DFT results

HSE06@PBE gives KPb2AsF2 (P-6m2, #187) (at 2 GPa) a computed Eg of 0.5 eV.
PBE+D3(BJ) predicts that SbNbAs2Br2 (P-6m2, #187) (at the lattice parameters of SbNbAs2Cl2) has a mean nearest-neighbour distance of 2.801 Å and a mean Br-site bond distance (CN = 3) of 2.954 Å.
PET-MAD-S 1.6 (machine-learned potential) gives PbZnTe2 (P3m1, #156) (remark: doubtful: it relaxed to a cell whose proportions differ from the given one's by over 8%; without LO-TO splitting) an ω_max(Γ) of 189 cm-1.
DFT-PBE gives InGa2Al3N6 (Cm) a unit cell dimension a of 11.86 Å, a unit-cell edge length b of 3.224 Å, a c-axis lattice parameter of 7.695 Å, a D_calc of 4.900 g/cm3, a mean nearest-neighbour distance of 1.932 Å and a β (conventional cell) of 105.1 deg.
GW (G0W0 from PBE) predicts that 2H-silicon carbide (at 10 GPa) has a computed lowest direct band-gap energy E_dir of 5.050 eV. Measurements on SiC (3C, F-43m) at ambient pressure find a smallest direct gap of 6.0 eV (298 K).
DFT-PBE gives LaFe2B2 (Fddd, #70) a heat of formation of -0.3 eV/atom.
DFT-PBEsol predicts that KAg2BN2 (I4/mmm, #139) has a D_calc of 5.561 g/cm3, a mean nearest-neighbour distance of 1.959 Å, a unit cell dimension a of 4.112 Å, a c-axis lattice parameter of 10.37 Å and a mean K-site bond distance (CN = 20) of 3.187 Å.
PET-OMat-S (machine-learned potential) predicts that GaAl6As5Sb2 (R3m, #160) (biaxially strained by +1.6% in the (0001) plane) has an energy difference ΔE with respect to the unstrained lattice of 4.910 meV per atom and an avg. in-plane stress (+ = tension) of 1.910 GPa.
rSCAN gives hcp copper (P6_3/mmc, #194) (remark: doubtful: it includes the strain energy of another functional's geometry) a total energy with respect to the I4/mmm structure of -29.46 meV per atom.
DFT-PBEsol gives ordered In0.5Al0.5As0.5Sb0.5 (R3m, #160) a D_calc of 4.924 g/cm3, a mean nearest-neighbour distance of 2.611 Å, a unit cell dimension a of 4.306 Å, a c-axis lattice parameter of 21.33 Å and a mean Al-site bond distance (CN = 4) of 2.596 Å.
PBEsol+D3(BJ) gives MgCdPI (P3m1, #156) (biaxially strained by +0.5% in the (0001) plane) an average volume per atom of 29 Å³/atom.
GFN1-xTB (tight binding) predicts that rhombohedral bismuth selenide (biaxially strained by +1.6% in the (0001) plane) (remark: without LO-TO splitting) has an ω_max(Γ) of 203 cm-1. Measurements on Bi2Se3 (R-3m) find a highest zone-centre phonon of 178 cm⁻¹ (at 4 K, by Raman scattering, on a single crystal).
mBJ predicts that ordered Cd0.4Zn0.6S (R3m, #160) (biaxially strained by -3% in the (11-20) plane) has a CBM effective mass of 0.27 m₀.
MACE-MPA-0 (machine-learned potential) gives ordered Co2Ge0.5Sn0.5 (P-6m2, #187) a lowest ω_opt(Γ) (< 0 if imaginary) of -89.05 cm-1.
DFT-r2SCAN gives Ti2HfMoC4 (C2/m, #12) a unit cell dimension a of 10.34 Å, a unit-cell edge length b of 3.122 Å, a c-axis lattice parameter of 5.404 Å, a D_calc of 8.092 g/cm3, a mean nearest-neighbour distance of 2.179 Å and a β (conventional cell) of 100.2 deg.
PET-MAD-S 1.6+D3(BJ) (machine-learned potential) predicts that Zn2Cl3Br (P3m1) has a bulk modulus of 27 GPa.